DFT results

Ag$_2$Al$_6$MoNi (No. 38) (-3% uniaxial strain along [100]) was studied in r2SCAN, where its atomic volume equals 14.8 Å3/atom.
Within PBEsol, AgF$_5$Mg$_2$ (No. 63) (+1% biaxial strain in the (001) plane) is found to have an atomic volume of 12.6 Å3/atom.
Within optPBE-vdW, MoSe2 (C2/m) (at 0.5 GPa) is found to have an atomic volume of 21.8 Å3/atom.
Within OFR2, AgCrPd$_2$ (No. 123) (at 8 GPa) is found to have an atomic volume of 14.3 Å3/atom.
NiAs-type MgTe (+1% uniaxial strain along [1-100]) was studied in PBEsol, where its atomic volume equals 25.9 Å3/atom. Experimentally, unstrained MgTe (P63mc) has a volume of 32.42 Å³/atom (diffraction).
CN$_2$Sn (No. 166) was studied in r2SCAN, where its atomic volume equals 16.2 Å3/atom.
Within HSE06, AlNdSi$_2$ (No. 164) is found to have an atomic volume of 20.5 Å3/atom.
Within r2SCAN+D3(BJ), NbS$_3$Te$_3$Zr$_2$ (No. 156) is found to have an atomic volume of 25.1 Å3/atom.